First-principles data

Q: What does rVV10 give for ottemannite Sn2S3 (-1.5% biaxial strain in the (001) plane, other dimensions held) (remark: without LO-TO splitting)?
A: The highest phonon wavenumber at q = 0 (without LO–TO splitting) is 299 cm^-1.

Q: What does MACE-MPA-0 (machine-learned potential) give for orthorhombic Ti4Ta4SiGe3 (No. 38) (-2.4% biaxial strain in the (100) plane)?
A: The lowest zone-centre optic mode frequency (negative when imaginary) is -47.82 cm^-1.

Task: estimate the evGW0@r²SCAN result for rhombohedral NaPt2S3 (No. 166).
Answer: calculated VBM–CBM gap 1.94 eV

Q: What does r2SCAN meta-GGA give for alpha-Li2O (+3% uniaxial strain along [001])?
A: The density is 2.024 g/cm³, the mean nearest-neighbour (NN) spacing is 1.997 Å, the minimum first-shell coordination distance d_min of Li is 1.997 Å, the distance from lithium to the furthest atom in its first coordination sphere is 1.997 Å and the mean transverse strain ε_trans is -0.220 %.
As measured, unstrained Li2O (Fm-3m) has a density of 2.013 g/cm³ (given as specific gravity).

Q: What does DFT (PBEsol) give for cubic RhPdCuAl (No. 216)?
A: The compression modulus is 200 GPa.

Task: estimate the GAM result for rhombohedral CdHg3Te4 (No. 160).
Answer: calculated VBM–CBM gap 0.00 eV

Task: estimate the r²SCAN+SOC result for tetragonal MoSi2 (No. 123) (on the lattice of FeSi2).
Answer: N(E) within ~0.2 eV of E_F 0.595 states/eV per atom

Q: What does HSEsol give for NbWMo2Si8 (Pmmm)?
A: The calculated VBM–CBM gap is 0.00 eV.

Task: estimate the optB88-vdW result for tetragonal ScGeS (No. 129) (on the lattice of YGeS).
Answer: N(E) within ~0.2 eV of E_F 0.403 states/eV per atom

Q: What does WC give for rhombohedral Hf2PdTe6 (No. 148)?
A: The N(E) within ~0.4 eV of E_F is 0.519 states/eV per atom.

Q: What does DFT (PBEsol) give for tetragonal MoAgNi2 (No. 139)?
A: The cell volume per atom is 13.0 Å³ per atom.

Q: What does DFT (PBEsol) give for tetragonal Ba3In2O6 (No. 139) (+3% shear strain between [110] and [001]) (remark: without LO-TO splitting)?
A: The highest phonon wavenumber at q = 0 (without LO–TO splitting) is 561 cm^-1.

Task: estimate the r2SCAN meta-GGA result for tetragonal TiNbSb (No. 139) (remark: without LO-TO splitting).
Answer: highest phonon wavenumber at q = 0 (without LO–TO splitting) 260 cm^-1

Q: What does DFT (PBEsol) give for CdZnSnSe4 (I-4)?
A: The lowest zone-centre optic mode frequency (negative when imaginary) is 57.00 cm^-1.

Q: What does HSE06 hybrid DFT give for orthorhombic MnO (No. 36) (-3% biaxial strain in the (001) plane)?
A: The cell volume per atom is 12.8 Å³ per atom.
As measured, unstrained MnO (Fm-3m) has a volume of 10.99 Å³/atom (diffraction).

Task: estimate the DFT-LDA result for rhombohedral Hf2Mn3Ga (No. 166).
Answer: formation energy per atom -0.36 eV atom⁻¹

Q: What does HSE06+BSE give for orthorhombic TiO2 (No. 59)?
A: The electron–hole binding energy of the lowest direct excitonic state is 0.578 eV, the E_X (lowest bright state) is 4.118 eV and the BSE refractive index at 589 nm is 2.435.
When TiO2 (anatase, I41/amd) is measured, the refractive index is 2.554 (at 589 nm). When TiO2 (rutile, P42/mnm) is measured, the exciton binding energy is 6 meV.

Q: What does HSE06+D3(BJ) give for Ca2IrNi (R3m)?
A: The cell volume per atom is 24.6 Å³ per atom.

Task: estimate the HSE06 hybrid DFT result for rhombohedral In3Al4P4As3 (No. 160) (at 4 GPa) (remark: without LO-TO splitting).
Answer: highest phonon wavenumber at q = 0 (without LO–TO splitting) 480 cm^-1

Task: estimate the vdW-DF2 result for cubic LiCu3 (No. 221).
Answer: N(E) within ~0.2 eV of E_F 0.359 states/eV per atom

Q: What does DFT-LDA give for hexagonal CsLiTe (No. 187)?
A: The formation energy per atom is -1.06 eV atom⁻¹.

Task: estimate the r2SCAN meta-GGA result for ZrPt2SSe5 (P3m1) (remark: doubtful: it includes the strain energy of another functional's geometry).
Answer: formation energy per atom -0.81 eV atom⁻¹

Task: estimate the MS1 result for TaIrAl (P-62m).
Answer: cell volume per atom 15.3 Å³ per atom

Task: estimate the HSE06 hybrid DFT result for tetragonal La3GaO (No. 123).
Answer: lowest zone-centre optic mode frequency (negative when imaginary) 70.78 cm^-1

Task: estimate the r2SCAN meta-GGA result for tetragonal SrInN (No. 129).
Answer: cell volume per atom 20.8 Å³ per atom

Task: estimate the PBEsol+SOC result for monoclinic BaFeSO (No. 11).
Answer: largest single-site spin moment (m_max) 3.054 μB and magnitude of the largest atomic orbital magnetic moment 0.138 μB

Q: What does MACE-MPA-0 (machine-learned potential) give for monoclinic Mg2Sb2O7 (No. 12)?
A: The cell volume per atom is 14.1 Å³ per atom.

Task: estimate the HSE06 hybrid DFT result for tetragonal LaNiRuGe2 (No. 119).
Answer: N(E) within ~0.2 eV of E_F 0.301 states/eV per atom, Hill shear modulus 77.26 GPa, VRH-averaged elastic modulus E 191.7 GPa, second-order elastic constant C11 229.6 GPa, second-order elastic constant C12 88.30 GPa and second-order elastic constant C13 83.52 GPa

Q: What does PET-OMAD-S (machine-learned potential) give for BeAg2I4 (I-42m)?
A: The Hill shear modulus is 6.16 GPa, the VRH-averaged elastic modulus E is 16.36 GPa, the second-order elastic constant C11 is 20.40 GPa, the second-order elastic constant C12 is 9.96 GPa, the second-order elastic constant C13 is 15.42 GPa and the second-order elastic constant C33 is 25.24 GPa.

Task: estimate the DFT (PBEsol) result for Cs2MoO2S2 (C2/c).
Answer: static dielectric constant κ 6.5

Task: estimate the r2SCAN meta-GGA result for trigonal ZrCr2SiC4 (No. 156) (on the lattice of TiCr2SiC4) (remark: without LO-TO splitting).
Answer: highest phonon wavenumber at q = 0 (without LO–TO splitting) 772 cm^-1

Task: estimate the r²SCAN+rVV10 result for MnNi2CuN (P4/mmm) (remark: not the ground state).
Answer: net spin moment 0.83 Bohr magnetons per atom